Calculated properties

## Zn₃PbTe₄ (I4̄2m)
r2SCAN meta-GGA results
lowest q = 0 optical phonon frequency ν_opt (minus sign if imaginary): 32.64 1/cm

## Ni6CuAgIn4 (I4/mmm), on the lattice of Ni6CuAgAl4
BEEF-vdW results
mean density of states in a window of roughly ±0.4 eV centred on EF: 0.454 states/eV per atom

## pyrite-type ZnO₂, uniaxial [111] strain of +3%
DFT (PBEsol) results
E_strained − E_unstrained: 4.649 meV/atom
uniaxial stress (tension positive): 5.533 GPa

## ZrHf₂S₅Se (P3m1)
r²SCAN+D3(BJ) results
cell volume per atom: 22.8 Å^3/atom

## Bi2STe2 (Cm)
DFT-LDA results
remark: doubtful: the gap is so narrow that the bands may be crossed or inverted
computed smallest direct gap: 0.477 eV
lab value: Bi2STe2 (R-3m): band gap = 0.22 eV (polycrystal, from the Seebeck coefficient against temperature)

## Cs4Ca4AsPSb2 (Ama2)
DFT (PBEsol) results
ΔE vs. I4mm order: -3.076 meV/atom

## Fe3Cu (Pm-3m)
PBEsol+SOC results
mean density of states in a window of roughly ±0.2 eV centred on EF: 1.020 states/eV per atom
largest atomic spin magnetic moment: 1.986 μ_B
maximum absolute site-resolved orbital moment m_orb: 0.044 μ_B

## YNa₂SbTe₄ (P2/m)
MACE-MPA-0 (machine-learned potential) results
cell volume per atom: 32.3 Å^3/atom

## AlCo₅Si₄ (P4/mmm)
DFT (PBEsol) results
remark: doubtful
spin polarization around the Fermi energy: -25.07 %

## LiAg2PS4 (I-42m)
r²SCAN+D3(BJ) results
heat of formation: -0.57 eV atom⁻¹

## NbRuBa₂O₆ (P4/mmm), P4/mmm ordered phase, 67% dissimilar pairs
r2SCAN meta-GGA results
cell volume per atom: 13.4 Å^3/atom

## HgCN₂ (P2₁/c), at a pressure of 4 GPa
HSE06 hybrid DFT results
computed smallest direct gap: 3.228 eV

## Re₂TaS₂Se₄ (P3m1)
r²SCAN+D3(BJ) results
density: 8.363 g cm⁻³
average nearest-neighbor distance: 2.494 angstrom
cell parameter a: 3.361 angstrom
unit cell dimension c: 18.95 angstrom
mean distance between the rhenium site and the 6 closest atoms: 2.504 angstrom

## ordered InAs₀.₈₇₅Sb₀.₁₂₅ (I4̄2m)
MACE-MPA-0 (machine-learned potential) results
modulus of rigidity (Hill average): 19.33 GPa
isotropic Young's modulus in the Voigt–Reuss–Hill (VRH) scheme: 51.30 GPa
stiffness matrix element C11: 64.09 GPa
stiffness matrix element C12: 42.37 GPa
stiffness matrix element C13: 42.27 GPa
stiffness matrix element C33: 63.45 GPa

## Cd₃Sn₂S₃Se₂ (R3m)
DFT (PBEsol) results
computed smallest direct gap: 0.808 eV

## ZrTi₃C₃ (Cmcm)
MACE-MPA-0 (machine-learned potential) results
bulk modulus: 200 GPa

## AgV₈ (I4/mmm)
PBEsol+DMFT results
largest paramagnetic-state d-shell local moment at long times: 0.268 μ_B
maximum instantaneous local moment of a d shell: 1.939 μ_B
quasiparticle mass enhancement: 1.328

## MoVZrN₃ (I4mm), with the lattice vectors of ZrTiMoN₃
r2SCAN meta-GGA results
remark: doubtful: the cells may be in different spin or electronic states, so their differences needn't come from the stated change
mean density of states in a window of roughly ±0.2 eV centred on EF: 0.446 states/eV per atom

## C₅H₁₀N₂O₇P₂ (P1̄), at a pressure of 2 GPa
rVV10 results
remark: doubtful
mh* (harmonic average over directions): 3.358 m_e

## Zn4O3Se (I-42m), on the lattice of Zn4O3S
CAM-B3LYP results
computed smallest direct gap: 4.837 eV

## Mg2Mn2S3Se (R-3m)
PET-OMat-S (machine-learned potential) results
remark: not the ground state
modulus of rigidity (Hill average): 39.94 GPa
isotropic Young's modulus in the Voigt–Reuss–Hill (VRH) scheme: 99.82 GPa
stiffness matrix element C11: 118.5 GPa
stiffness matrix element C12: 35.13 GPa
stiffness matrix element C13: 41.04 GPa
stiffness matrix element C33: 127.8 GPa

## TiNb6C2N5 (Imm2)
HSE06 hybrid DFT results
cell volume per atom: 10.5 Å^3/atom

## AgYBaSe₃ (Cmcm), +1% equibiaxial strain in (001)
r2SCAN meta-GGA results
computed E_gap: 1.70 eV

## L1₂-ordered AgPt₃
r²SCAN+SOC results
remark: doubtful
mean density of states in a window of roughly ±0.2 eV centred on EF: 0.938 states/eV per atom

## Mg3PtPd8 (R-3m)
r2SCAN meta-GGA results
cell volume per atom: 17.0 Å^3/atom

## Sc₃SbTe₂ (C2/m), C2/m site ordering
r2SCAN meta-GGA results
heat of formation: -1.26 eV atom⁻¹

## SrBa₂O₃ (C2/m), C2 site ordering
HSE06 hybrid DFT results
heat of formation: -2.65 eV atom⁻¹

## Cu2In2SSe3 (P1)
DFT (PBEsol) results
heat of formation: -0.43 eV atom⁻¹

## C₃H₇NO₂ (P1̄)
HSE06+D3 results
remark: doubtful: two programs disagree under rVV10
cell volume per atom: 9.0 Å^3/atom
lab value: volume = 9.91 Å³/atom (diffraction)

## C₁₂H₁₂Cl₄CuN₂ (P1̄)
DFT-LDA results
magnetic moment: 0.03 μB/atom

## Lu₃O (P6₃/mcm), +0.8% equibiaxial strain in (101̄0)
HSE06 hybrid DFT results
computed E_gap: 0.00 eV

## Ti₃Y₅N₈ (R3̄m), C2/m ordered phase, 50% dissimilar pairs
HSE06 hybrid DFT results
mean density of states in a window of roughly ±0.4 eV centred on EF: 0.227 states/eV per atom
ΔE vs. R3̄m order: 0.000 meV/atom